LDA (VWN) run on Co2 Ni1 Pt1 (I4/mmm), under biaxial strain of -3% in the (100) plane finished: magnetic moment per atom = 1.13 Bohr magnetons per atom
MACE-MPA-0 (machine-learned potential) run on Ag2 O7 Sb2 (C2/m) (remark: doubtful: it relaxed to a cell whose proportions differ from the given one's by over 8%) finished: minimum optical phonon frequency ω_min at the Γ point (imaginary modes negative) = -46.73 cm⁻¹
HSE run on Al2 Au1 Nb1 (P4/mmm), under biaxial strain of -2% in the (100) plane finished: calculated energy gap = 0.00 eV
PET-MAD-S 1.6 (machine-learned potential) run on S2 Se1 Te1 Zn4 (I-4) finished: average volume per atom = 22.4 A^3/atom
r²SCAN+D3(BJ) run on phosphorus trifluoride (PF3) (Ama2), at a pressure of 1.5 GPa finished: minimum optical phonon frequency ω_min at the Γ point (imaginary modes negative) = 57.39 cm⁻¹
r²SCAN+D3(BJ)-ATM run on K2PdSe2 (Cmc21) (remark: doubtful: it includes the strain energy of another functional's geometry) finished: ΔEf = -1.05 eV atom⁻¹
MS0 run on Co1 Fe7 N2 (I4/mmm) finished: magnetic moment per atom = 2.00 Bohr magnetons per atom
EAM (force field) run on Ag5Cu3 (P4/mmm) finished: shear modulus (VRH average) = 35.80 GPa, polycrystalline Young's modulus (Hill) = 97.54 GPa, C11 = 175.8 GPa, C12 = 73.40 GPa, C13 = 107.1 GPa, C33 = 135.4 GPa
HSE run on Sc4P3S (Cmmm) finished: bulk modulus B = 106 GPa
r²SCAN run on Ag1 As2 Ga3 S2 (P-4m2) (remark: without LO-TO splitting) finished: ω_max(Γ) = 336 cm⁻¹
HSE12 run on ordered Si0.5Ge0.5 (C2/m), at a pressure of 2 GPa finished: calculated energy gap = 1.24 eV; vs measured: Si0.5Ge0.5 (alloy, amorphous): optical gap 1.43 eV (film, hydrogenated a-Si,Ge:H, about 50 at.% Ge, magnetron sputtered, Tauc plot)
GGA-PBEsol run on Au1 Cu1 Ge1 La2 Sn1 Zn4 (Amm2) finished: bulk modulus B = 88 GPa
r²SCAN+D3(BJ) run on Br1 H1 Te1 Zr1 (R3m) finished: average volume per atom = 21.1 A^3/atom
OFR2 run on As2 Ca1 Ge1 (I-42d) finished: electron band mass = 0.43 m_0
GGA-PBEsol run on Ga1 In3 S4 Te2 (P1) finished: ΔEf = -0.45 eV atom⁻¹
r²SCAN run on Bi1 Co1 S1 (Pmn2_1), (010) biaxial strain, ε∥ = +2.25%, ε⊥ = 0 finished: minimum optical phonon frequency ω_min at the Γ point (imaginary modes negative) = 80.65 cm⁻¹
LDA run on gallium arsenate (GaAsO4) (I-4) finished: average volume per atom = 15.6 A^3/atom; vs measured: GaAsO4 (P3121): volume 13.61 Å³/atom (173 K, diffraction)
optB88-vdW run on Nb1 Sb1 Zr2 (Ama2) finished: density of states within about 0.2 eV of the Fermi energy = 1.363 states/eV per atom
rVV10 run on BaAl2PtAu (I4mm) finished: ΔEf = -0.80 eV atom⁻¹
MACE-MPA-0+D3(BJ) (machine-learned potential) run on In3GaSe4 (R3m) finished: average volume per atom = 28.9 A^3/atom
HSE run on ordered Mg0.25Cd0.75Ge2 (R-3m) finished: density of states within about 0.4 eV of the Fermi energy = 0.229 states/eV per atom, highest Γ-point phonon frequency of the simulation cell = 263.4 cm⁻¹, ΔH_mix relative to MgGe2 (R-3m) and CdGe2 (R-3m) = 8.909 meV/atom
PET-MAD-S 1.6 (machine-learned potential) run on AlGa3Te4 (Pm-3m) finished: ΔEf = -0.26 eV atom⁻¹
HSE run on In1 K1 Se4 Zn2 (I222) finished: calculated energy gap = 2.35 eV
optB88-vdW run on Ta2TiW3 (Cmmm) (remark: doubtful: it includes the strain energy of another functional's geometry) finished: ΔEf = -0.05 eV atom⁻¹
r²SCAN run on Au5Cu4 (I4/mmm) finished: density of states within about 0.2 eV of the Fermi energy = 0.265 states/eV per atom
LDA run on SrCa2SSe2 (Immm) (remark: doubtful) finished: electron band mass = 0.37 m_0
optB88-vdW run on Pb1 S2 Sn1 (P4/mmm) finished: average volume per atom = 25.9 A^3/atom
PET-OMAD-S (machine-learned potential) run on Ag5Sn (P-62m) finished: average volume per atom = 17.5 A^3/atom
GGA-PBEsol run on chalcopyrite copper indium telluride, [110], [001] shear strain component = +5.4% (remark: without LO-TO splitting) finished: ω_max(Γ) = 180 cm⁻¹
r²SCAN run on Cu1 N1 Ni3 (Pm-3m) finished: ΔEf = -0.01 eV atom⁻¹
GGA-PBEsol run on Ga3AlP4 (P-4m2) finished: average volume per atom = 20.2 A^3/atom
HSE run on Co1 F6 Pt1 (R-3), at a pressure of 3 GPa finished: average volume per atom = 12.0 A^3/atom; vs measured: Co1 F6 Pt1 (R-3) at ambient pressure: volume 12.46 Å³/atom (diffraction)